First-principles data

Within r2SCAN+rVV10, ZrSeTe in C2/m (-0.8% uniaxial strain along [100]) is found to have a V/N of 28.4 A^3/atom.
Within r²SCAN, Hg₄Se₃S in Amm2 (at 4 GPa) is found to have a V/N of 27.9 A^3/atom.
Within r²SCAN, CuSc₃N₂S₂ in P4̄m2 is found to have a V/N of 16.8 A^3/atom.
GeSiC in Cm was studied in HSE, where its V/N equals 14.1 A^3/atom.
Ge₁₃C in I4̄m2 was studied in GGA-PBEsol, where its V/N equals 21.1 A^3/atom.
BeCd3O4 in I-42m was studied in GGA-PBEsol, where its V/N equals 13.0 A^3/atom.
A15 Mo₃Ga in Pm3̄n was studied in GGA-PBEsol, where its V/N equals 14.8 A^3/atom. Measurements on Mo3Ga (Pm-3n) find a volume of 15.06 Å³/atom (30 K, diffraction).
CsBrF₂ in R3̄m was studied in PET-MAD-S 1.6 (machine-learned potential), where its V/N equals 23.6 A^3/atom.
Within HSE, anti-K2NiF4-type Ca₄As₂O is found to have a V/N of 22.7 A^3/atom.
Within MACE-MPA-0 (machine-learned potential), In5Al3As8 in Cm is found to have a V/N of 27.1 A^3/atom.
Within r²SCAN, LaY₃C₈ in Immm is found to have a V/N of 14.8 A^3/atom.
Within vdW-DF3-opt1, lanthanum indate in P6₃/mmc (-1% uniaxial strain along [11-20]) is found to have a V/N of 15.6 A^3/atom. Measurements on unstrained LaInO3 (Pnma) find a volume of 13.97 Å³/atom (295 K, diffraction).
Within GFN1-xTB (tight binding), InGa₄P₂As₃ in R3m (at 1 GPa) is found to have a V/N of 23.3 A^3/atom.
Within PET-OMAD-S (machine-learned potential), WC-type molybdenum phosphide (+1.5% biaxial strain in the (0001) plane) is found to have a V/N of 14.3 A^3/atom. In experiments on unstrained MoP (P-6m2), the volume is 14.35 Å³/atom (diffraction).
Within HSE, RbMgSbI6 in P312 is found to have a V/N of 46.9 A^3/atom.
Within GGA-PBEsol, Mo₄Rh₃Pt in Fmm2 is found to have a V/N of 14.4 A^3/atom.